First-principles data

Compound  Space group  System  Functional  Result  measured
trigonal MgPdHg  P-3m1  -  DFT (r2SCAN)  volume 17.6 Å³ per atom  -
TaPt2  I4/mmm  no spin  DFT (PBE)  volume 16.5 Å³ per atom  TaPt2 (Cmcm): volume = 15.90 Å³/atom (diffraction)
PbS2O7  C2/c  -  r2SCANh  E_form -1.41 eV atom⁻¹  -
trigonal Na2Al2As2O7  P-3m1  -  hybrid DFT (HSE06)  calculated lowest direct bandgap 5.71 eV  -
tetragonal AgVO3  I-4  -  DFT (PBE)  magnetic moment 0.00 μ_B/atom  -
monoclinic CuHg2Br5  Cm  -  hybrid DFT (HSE06)  calculated lowest direct bandgap 0.91 eV  -
orthorhombic CaNiO3  Pnma  non-spin-polarized  r2SCAN+U  ρ 4.84 g/cm3  -
monoclinic Ta5WTe4  C2/m  non-spin-polarized  r2SCAN+rVV10  E_form -0.26 eV atom⁻¹  -
tetragonal MgZnPo2  P-4m2  -  DFT (r2SCAN)  volume 34.2 Å³ per atom  -
tetragonal RbCuCl3  I4/mcm  double counting: fixed, kelvin: 600  PBEsol+DMFT at 600 K with a fixed double counting  relative DMFT spectral weight of the magnetic ions at the poorer gap edge (taken as 0 for no gap or a gap set by a wide band) 0.0 %  -
fcc ScH2  -  -  DFT (PBE)  incompressibility 96 GPa  bulk modulus = 114 GPa
orthorhombic KCr2F6  Cmcm  -  DFT (r2SCAN)  E_form -2.93 eV atom⁻¹  -
B-Nb2O5  C2/c  -  DFT (r2SCAN)  ρ 5.22 g/cm3; energy relative to competing phases -75 meV atom⁻¹; atomisation energy per atom 6.76 eV atom⁻¹  density = 5.29 g/cm³ (B, X-ray); Nb2O5 (phase not stated): cohesive energy = 6.85 eV per atom (atomization enthalpy at 298 K, from measured heats, thermochemical cycle)
Mg3Au  P63/mmc  -  DFT (PBEsol)  E_form -0.40 eV atom⁻¹  -
trigonal KNaThF6  P-3  -  TASK  calculated direct–fundamental bandgap difference (TASK) 0.04 eV  -
tetragonal SrCaHgIn7  P4mm  -  DFT (r2SCAN)  ρ 6.68 g/cm3; atomisation energy per atom 2.48 eV atom⁻¹; electronic density of states at the Fermi level N(EF) 0.28 per eV per atom  -